crystal & symmetry & system & functional & result & lab value \\
\hline
Cd₄As₂I₃ & Pa-3, #205 & - & DFT-r2SCAN & volume 31 Å³ per atom & volume = 30.46 Å³/atom (diffraction) \\
Ba₂BiInS₅ & Cmc2₁, #36 & geometry: r2SCAN-rVV10 & LC-ωPBE & calculated band gap 6.8 eV & band gap = 1.55 eV (UV-vis-NIR optical absorption) \\
TiAu₂ & I4/mmm, #139 & - & MS2 & lattice constant a 3.410 Å; lattice constant c 8.514 Å & a = 3.43 Å \\
A15 Mo₃Ga & - & - & DFT-PBE & formation energy -0.2 eV per atom & formation enthalpy = -66.4 kJ/mol (powder, high-temperature direct synthesis calorimetry) \\